Computed values

We ran SCAN on Ti2Cr (I4/mmm) ((001)-plane biaxial strain: +3%) and found that its volume per atom is 15 Å³/atom.
We ran DFT (r2SCAN) on Ba4Hf3RuO12 (P4/mmm) and found that its volume per atom is 14 Å³/atom.
When Ta2AlC (P63/mmc) (under 15 GPa pressure) is calculated with HSEsol, the volume per atom is 13 Å³/atom.
When CaTeO4 (I41/a) is calculated with DFT (PBEsol), the volume per atom is 13 Å³/atom. In experiments on CaTeO4 (Pna21), the volume is 16.87 Å³/atom (293 K, diffraction).
When WTeO6 (R-3) is calculated with MACE-MPA-0 (machine-learned potential), the volume per atom is 13 Å³/atom.
When GdSH (P4/nmm) (under 6 GPa pressure) is calculated with DFT (PBEsol), the volume per atom is 14 Å³/atom.
When Pd2Te (P63/mmc) is calculated with DFT (r2SCAN), the volume per atom is 20 Å³/atom.
We ran PET-OMAD-S (machine-learned potential) on LiRhSe2 (P-3m1) (under 16 GPa pressure) and found that its volume per atom is 14 Å³/atom.
When ZrB12 (Fm-3m) ((111)-plane biaxial strain: +1.2%) is calculated with OFR2, the volume per atom is 8 Å³/atom. Measurements on unstrained ZrB12 (Fm-3m) find a volume of 7.82 Å³/atom (293 K, diffraction).
We ran DFT (r2SCAN) on WMoRuNi (Pmm2) (-1.6% uniaxial strain along [010]) and found that its volume per atom is 14 Å³/atom.
When Sc2Zn2O5 (P-3m1) is calculated with r2SCAN+rVV10, the volume per atom is 11 Å³/atom.
We ran DFT (PBEsol) on MnFe2Pt2Co5 (P4/mmm) and found that its volume per atom is 12 Å³/atom.
When Cu2Ge (Pnma) is calculated with DFT (PBEsol), the volume per atom is 13 Å³/atom.
When Mn16SnGe (C2/m) is calculated with DFT (r2SCAN), the volume per atom is 11 Å³/atom.
When Ba3Ce4O9 (R3) is calculated with DFT (PBEsol), the volume per atom is 18 Å³/atom.
When ordered AlAs0.375Sb0.625 (R3m) is calculated with DFT (PBEsol), the volume per atom is 27 Å³/atom.